DFT results

| Formula | Symmetry | System | Method | Remark | Cell volume per atom [Å³ per atom] | experiment |
|---|---|---|---|---|---|---|
| Fe3Co6Ni2Pd4 | Cm, no. 8 | Cm ordering, 67% unlike pairs | DFT-r2SCAN | - | 12.3 | - |
| B5Al2Sb7 | I-4m2 | - | DFT-r2SCAN | - | 21.1 | - |
| RbNa2MnO4 | I-4, no. 82 | - | DFT-PBEsol | - | 16.8 | - |
| magnesium iron hydride (Mg2FeH6) | Fm-3m, no. 225 | - | SCAN | - | 7.0 | volume = 7.38 Å³/atom (diffraction) |
| RuCo2NiAl2 | P3m1, no. 156 | external pressure of 2.5 GPa | DFT (LDA) | doubtful | 11.2 | - |
| ZrRuCuAl | F-43m, no. 216 | - | DFT (LDA) | - | 14.7 | - |
| HfSn2 | P6422, no. 181 | - | MACE-MPA-0 (machine-learned potential) | - | 22.6 | - |
| Cs2PdF3I | Amm2, no. 38 | - | PET-MAD-S 1.6 (machine-learned potential) | - | 26.4 | - |
| EuFCl | P4/nmm, no. 129 | +2% uniaxial deformation along [001] | MACE-MPA-0 (machine-learned potential) | - | 19.2 | - |
| Nb2Ti2BiSb | I4mm, no. 107 | - | DFT (LDA) | - | 19.9 | - |
| CaTiN2 | Pmmn, no. 59 | - | BLYP | - | 14.0 | volume = 13.41 Å³/atom (293 K, diffraction) |
| PtZr3S6Se2 | R-3m, no. 166 | +1.6% uniaxial deformation along [0001] | PET-OMat-S (machine-learned potential) | - | 23.7 | - |
| Ga4As3N | Pm-3m, no. 221 | - | MS-B86bl | - | 17.1 | - |
| D019 V3Sn | P63/mmc, no. 194 | - | SG4 | - | 15.1 | volume = 15.99 Å³/atom (diffraction) |
| Sc2HfTiRu2Co2 | P4mm, no. 99 | - | DFT-PBEsol | - | 14.9 | - |
| ordered Ge0.875Si0.125 | P-43m, no. 215 | - | MACE-MPA-0 (machine-learned potential) | - | 22.9 | - |
| C14H8N2Se3 | Pca21, no. 29 | external pressure of 8 GPa | r2SCAN+D3(BJ) | doubtful: the cell isn't fully relaxed | 9.3 | C14H8N2Se3 (Pca21) at ambient pressure: volume = 12.67 Å³/atom (296 K, diffraction) |
| C2N4O4Te3 | C2/c, no. 15 | external pressure of 3 GPa | rVV10 | doubtful: the cell isn't fully relaxed | 15.3 | - |
| LiPtNiGa | F-43m, no. 216 | - | DFT (LDA) | - | 12.0 | - |
| dihafnium nitride (Hf2N) | I41/amd, no. 141 | - | PET-OMat-S (machine-learned potential) | - | 15.7 | - |
| Pt5Ag | P-62m | - | SevenNet-l3i5 (machine-learned potential) | - | 16.5 | - |
| WMo2TiSe8 | P3m1 | +1.2% uniaxial strain along [11-20] | r2SCAN+D3(BJ) | - | 21.0 | - |
| BaSrCaPbSe4 | P-1, no. 2 | P2/m atomic arrangement | DFT-HSE06 | - | 30.8 | - |
| Bi2Ge2O7 | Fd-3m | +2.4% uniaxial strain along [001] | DFT-r2SCAN | - | 12.1 | - |